[DFT (r2SCAN)] ZnRu2W (Fm-3m): net magnetic moment μ = 0.00 μB per atom
[DFT (r2SCAN)] (10-12) MoScSi surface (P-62m): surface energy σ = 2.05 J/m²
[r2SCAN+rVV10] CuPS (Pnma): formation energy = -0.30 eV atom⁻¹
[hybrid DFT (HSE06)] PdN6O14 (P21/c): calculated E_g^dir = 2.10 eV
[DFT (r2SCAN)] Lu2EuO4 (Pnma) (remark: the magnetic order is undecided): maximum atomic magnetic moment μ_max = 6.72 Bohr magnetons, volume magnetization μ_0M = 0.00 T, magnetic energy difference ΔE = E_other − E_FM (lowest-energy other order) = 0.0 meV per magnetic atom; vs measured: saturation moment per atom 1 μB (powder, in a saturating field, 1.8 K, SQUID magnetization to 5 T)
[r2SCAN+rVV10] WBa3O6 (Fm-3m): density = 6.70 g cm⁻³, energy relative to competing phases = 118 meV atom⁻¹, cohesion energy = 6.11 eV atom⁻¹
[r2SCAN+rVV10] (211) AlRbTe2 surface (I4/mcm): surface energy σ = 0.35 J/m²
[DFT (r2SCAN)] (111) WMgSrBaO6 surface (F-43m): surface energy σ = 1.30 J/m²
[r2SCAN+D4] 1T-HfTe2 (P-3m1): density = 7.62 g cm⁻³, energy relative to competing phases = -133 meV atom⁻¹, total density of states (TDOS) at E_F = 0.10 per eV per atom
[r2SCAN+rVV10] (11-24) PtBa surface (P6_3/mmc): work function Φ = 2.53 eV
[hybrid DFT (HSE06)] SnPb3Te4 (R-3m): calculated E_g^dir = 0.89 eV
[the study of a defect (r2SCAN, against HSE06's band edges)] AgBO2 (Cc), P_O: defect formation energy E_f (E_F at midgap, most favorable chemical potentials) = 11.36 eV, defect formation energy at mid-gap on the lowest-energy site under the most favorable growth conditions = 11.36 eV